Relaxed structures from a DFT study of GaAs (F-43m) with Sc on 1.56% of the Ga sites (3.4×10²⁰ cm⁻³); periodic array of neutral dopants, at the undoped r2SCAN lattice

They can include metastable forms, forms that only their symmetry keeps from distorting, and reference structures, such as a clean host or a free molecule. Many lattices were held, and may come from another functional.

A doped cell (64 As, 63 Ga and 1 Sc atoms), relaxed in r2SCAN on the undoped crystal's lattice:
128
Lattice="0 11.336 11.336 11.336 0 11.336 11.336 11.336 0" pbc="T T T"
Sc 0 0 0
Ga 2.86 2.86 0.005
Ga 8.476 8.476 0.005
As 4.266 4.266 1.42
As 7.07 7.07 1.42
As 1.494 1.494 1.494
As 9.842 9.842 1.494
Ga 2.86 0.005 2.86
Ga 0.005 2.86 2.86
Ga 11.331 8.476 2.86
Ga 8.476 11.331 2.86
As 4.266 1.42 4.266
As 1.42 4.266 4.266
As 7.085 4.251 4.251
As 4.251 7.085 4.251
As 9.916 7.07 4.266
As 7.07 9.916 4.266
As 12.753 9.919 4.25
As 9.919 12.753 4.25
Ga 5.668 5.668 5.668
Ga 8.502 8.502 5.671
Ga 14.169 8.503 5.668
Ga 11.336 11.336 5.668
Ga 8.503 14.169 5.668
Ga 14.17 14.17 5.671
As 7.07 1.42 7.07
As 4.251 4.251 7.085
As 9.916 4.266 7.07
As 1.42 7.07 7.07
As 7.085 7.085 7.085
As 12.754 7.085 7.085
As 4.266 9.916 7.07
As 9.919 9.919 7.085
As 15.587 9.918 7.085
As 7.085 12.754 7.085
As 12.753 12.753 7.085
As 9.918 15.587 7.085
Ga 8.476 0.005 8.476
Ga 11.331 2.86 8.476
Ga 8.502 5.671 8.502
Ga 14.169 5.668 8.503
Ga 0.005 8.476 8.476
Ga 5.671 8.502 8.502
Ga 11.336 8.502 8.502
Ga 17.004 8.503 8.503
Ga 2.86 11.331 8.476
Ga 8.502 11.336 8.502
Ga 14.17 11.336 8.502
Ga 5.668 14.169 8.503
Ga 11.336 14.17 8.502
Ga 17.001 14.17 8.502
Ga 8.503 17.004 8.503
Ga 14.17 17.001 8.502
As 9.842 1.494 9.842
As 1.494 9.842 9.842
As 7.07 4.266 9.916
As 12.753 4.25 9.919
As 4.266 7.07 9.916
As 9.919 7.085 9.919
As 15.587 7.085 9.918
As 7.085 9.919 9.919
As 12.753 9.919 9.919
As 18.421 9.919 9.919
As 4.25 12.753 9.919
As 9.919 12.753 9.919
As 15.587 12.753 9.919
As 7.085 15.587 9.918
As 12.753 15.587 9.919
As 9.919 18.421 9.919
Ga 8.476 2.86 11.331
Ga 11.336 5.668 11.336
Ga 2.86 8.476 11.331
Ga 8.502 8.502 11.336
Ga 14.17 8.502 11.336
Ga 5.668 11.336 11.336
Ga 11.336 11.336 11.336
Ga 17.004 11.336 11.336
Ga 8.502 14.17 11.336
Ga 14.17 14.17 11.336
Ga 11.336 17.004 11.336
Ga 17.004 17.004 11.339
As 9.919 4.25 12.753
As 7.085 7.085 12.754
As 12.753 7.085 12.753
As 4.25 9.919 12.753
As 9.919 9.919 12.753
As 15.587 9.919 12.753
As 7.085 12.753 12.753
As 12.753 12.753 12.753
As 18.421 12.753 12.753
As 9.919 15.587 12.753
As 15.587 15.587 12.754
As 12.753 18.421 12.753
Ga 8.503 5.668 14.169
Ga 14.17 5.671 14.17
Ga 5.668 8.503 14.169
Ga 11.336 8.502 14.17
Ga 17.001 8.502 14.17
Ga 8.502 11.336 14.17
Ga 14.17 11.336 14.17
Ga 5.671 14.17 14.17
Ga 11.336 14.17 14.17
Ga 17.004 14.169 14.169
Ga 8.502 17.001 14.17
Ga 14.169 17.004 14.169
As 9.918 7.085 15.587
As 7.085 9.918 15.587
As 12.753 9.919 15.587
As 9.919 12.753 15.587
As 15.587 12.754 15.587
As 12.754 15.587 15.587
As 18.421 15.587 15.587
As 15.587 18.421 15.587
Ga 8.503 8.503 17.004
Ga 14.17 8.502 17.001
Ga 11.336 11.336 17.004
Ga 17.004 11.339 17.004
Ga 8.502 14.17 17.001
Ga 14.169 14.169 17.004
Ga 11.339 17.004 17.004
Ga 17.004 17.004 17.004
Ga 22.668 17.004 17.004
Ga 17.004 22.668 17.004
As 9.919 9.919 18.421
As 12.753 12.753 18.421
As 15.587 15.587 18.421
As 18.421 18.421 18.421
Ga 17.004 17.004 22.668
